DFT (r2SCAN) run on Sc2Ag2SSe3 (space group C2) finished: atomic volume = 26.7 Å^3/atom
rVV10 run on MoTiW2Te8 (space group P-6m2), uniaxial [11-20] strain of -0.75% finished: atomic volume = 26.9 Å^3/atom
PET-OMat-S (machine-learned potential) run on TaNiAl (space group Imma) finished: atomic volume = 14.1 Å^3/atom
hybrid DFT (HSE06) run on Hf2N2O (space group C2/m) finished: atomic volume = 13.5 Å^3/atom
r²SCAN+D3(BJ)-ATM run on Ag3Pt4Zn (space group I4/mmm) finished: atomic volume = 15.6 Å^3/atom
MACE-MPA-0 (machine-learned potential) run on BeAg2GeTe4 (space group I-42m) finished: atomic volume = 29.6 Å^3/atom
MACE-MPA-0 (machine-learned potential) run on K2NiF4-type dicalcium silicate, (100) in-plane biaxial strain of +1% finished: atomic volume = 11.1 Å^3/atom [expt.: unstrained Ca2SiO4 (P21/c): volume = 12.37 Å³/atom (diffraction)]
r²SCAN+D3(BJ) run on GaKGe (space group P6_3/mmc) finished: atomic volume = 27.3 Å^3/atom
PET-OMat-S (machine-learned potential) run on L12 Pt3Fe (remark: not the ground state) finished: atomic volume = 14.9 Å^3/atom [expt.: volume = 14.42 Å³/atom (diffraction)]
DFT (r2SCAN) run on Al2ZnMg3Ba4 (space group Cm) finished: atomic volume = 33.9 Å^3/atom
SevenNet-0 (machine-learned potential) run on SnScTe (space group P4/nmm), (001) in-plane biaxial strain of -0.5% finished: atomic volume = 25.2 Å^3/atom
vdW-DF-cx run on NbCuF6 (space group Fm-3m) finished: atomic volume = 17.0 Å^3/atom
DFT (PBEsol) run on AlSrCsI6 (space group P312) finished: atomic volume = 49.0 Å^3/atom
hybrid DFT (HSE06) run on Ga4InP3As2 (space group R3m) finished: atomic volume = 22.4 Å^3/atom
DFT (PBEsol) run on AgCuIn2 (space group Pm) finished: atomic volume = 19.0 Å^3/atom
DFT (r2SCAN) run on Al2Ru3W (space group P4/mmm) finished: atomic volume = 13.8 Å^3/atom